{"compound": "WSSe", "system": "isolated sheet, under an in-plane biaxial strain of -2.4%", "method": "GGA-PBEsol", "strain energy per atom [meV per atom]": 19.32, "mean in-plane stress (σ_xx + σ_yy)/2 (negative in compression) [N/m]": -4.478}
{"compound": "monoclinic SbFeO2F2", "space_group": "C2/c, no. 15", "method": "r2SCAN meta-GGA", "largest single-site spin moment (m_max) [μ_B]": 4.162}
{"compound": "InAlN2", "space_group": "P-6m2", "method": "MACE-MPA-0 (machine-learned potential)", "formation energy per atom [eV atom⁻¹]": -0.33}
{"compound": "cubic MnRh", "space_group": "Pm-3m, no. 221", "method": "DFT-LDA", "remark": "without LO-TO splitting", "highest phonon wavenumber at q = 0 (without LO–TO splitting) [1/cm]": 240}
{"compound": "rock-salt SnS", "space_group": "Fm-3m", "method": "r²SCAN+rVV10", "volume [Å^3/atom]": 24.1, "expt.": "volume 24.39 Å³/atom (diffraction)"}
{"compound": "trigonal In2AlP2Sb", "space_group": "P3m1, no. 156", "method": "r2SCAN meta-GGA", "electronic DOS in a window of about ±0.2 eV centered on the Fermi energy [states/eV per atom]": 0.017}
{"compound": "monoclinic Co3Ni2Si10", "space_group": "C2/m, no. 12", "method": "SCAN", "electronic DOS in a window of about ±0.4 eV centered on the Fermi energy [states/eV per atom]": 0.205}
{"compound": "monoclinic ordered Cd0.5Hg0.25Zn0.25Se", "space_group": "Cm, no. 8", "system": "+1% (001) biaxial strain", "method": "Stillinger-Weber (force field)", "volume [Å^3/atom]": 26.8}
{"compound": "orthorhombic RbInH2O2", "space_group": "Amm2, no. 38", "method": "rev-vdW-DF2", "ρ_calc [g/cm3]": 3.941, "mean distance to the closest neighbouring atom [Å]": 1.457, "unit-cell parameter a [Å]": 4.101, "length of lattice vector b [Å]": 4.104, "c lattice constant [Å]": 11.73, "mean distance between the Rb site and its first-shell neighbors [Å]": 2.590}
{"compound": "orthorhombic YReIr2Si2", "space_group": "Cmmm, no. 65", "method": "PET-OMat-S (machine-learned potential)", "remark": "without LO-TO splitting", "highest phonon wavenumber at q = 0 (without LO–TO splitting) [1/cm]": 457}
{"compound": "orthorhombic Ti2N2O", "space_group": "Cmc2_1, no. 36", "method": "GGA-PBEsol", "VRH shear modulus G [GPa]": 27.99, "E_Hill [GPa]": 77.05, "Poisson's ratio (Voigt–Reuss–Hill average)": 0.377, "aggregate compressional wave velocity V_P [km/s]": 7.037, "transverse elastic wave velocity in the polycrystal [km/s]": 3.132}
{"compound": "orthorhombic ordered Si0.5Ge0.5", "space_group": "Pmna, no. 53", "system": "under +4.5% shear between [100] and [010]", "method": "GGA-PBE", "calculated band gap [eV]": 0.20, "expt.": "Si0.5Ge0.5 (alloy, amorphous): optical gap 1.45 eV (film, hydrogenated a-Si,Ge:H, about 50 at.% Ge, glow discharge, Tauc plot)"}